compound; symmetry; case; functional; result; experimental value
VPtNi; Pmmm; +3% biaxial strain in the (001) plane; DFT (PBE); calculated band gap 0.00 eV; -
Ni2OTe; P3m1; on the lattice of Mn2OTe; r2SCAN meta-GGA; net moment 0.59 μB/atom; -
rocksalt HfN; Fm-3m; -; DFT (PBE); "elastic constant C44 115.2 GPa; Poisson's ratio (Hill average) 0.260; longitudinal speed of sound in a polycrystal 5.941 km/s; transverse speed of sound in a polycrystal 3.384 km/s; elastic Debye temperature 492.3 K"; C44 = 150 GPa (295 K, neutron scattering), Poisson's ratio = 0.25 (cubic), Debye temperature = 291 K (NaCl type, 298 K, diffraction, X-ray Debye-Waller factors)
Gd2O3; P-3m1; at the lattice parameters of La2O3; WC; largest spin moment on one atom 6.912 μB; -